DFT results

GGA-PBE predicts that KCo4Ge2 [No. 140] has a lattice constant a of 7.753 Å and a c lattice constant of 7.176 Å.
When NaLuS2 (R-3m) is measured, a = 3.891, c = 19.85 Å (300 K, diffraction). r²SCAN predicts that sodium lutetium sulfide [No. 166] has a lattice constant a of 3.888 Å, a c lattice constant of 19.78 Å, a theoretical density of 5.042 g/cm3, an average nearest-neighbor distance of 2.740 Å, a minimum first-shell distance around Na of 2.884 Å and a longest Na–neighbour distance in the first coordination sphere of 2.884 Å.